First-principles data

Within WC, InAgCdMgS₄ [Cm] (+5.4% shear strain between [001] and [010]) is found to have a computed smallest direct gap of 0.323 eV.

VRbP₂O₈ [C2/m] was studied in HSE, where its computed smallest direct gap equals 2.373 eV.

Within SCAN0, NiAs-type magnesium telluride (+0.5% uniaxial strain along [1-100]) is found to have a computed smallest direct gap of 3.827 eV, an energy relative to the unstrained cell of 0.113 meV/atom and a uniaxial stress, positive in tension of 0.334 GPa. When unstrained MgTe (F-43m) is measured, the band gap is 3.5 eV (quoted in the Experimental column of Table 1).

ordered AlP₀.₂Sb₀.₈ [R3m] (+1.5% biaxial strain in the (0001) plane, other dimensions held) was studied in r2SCAN+rVV10, where its computed smallest direct gap equals 0.579 eV.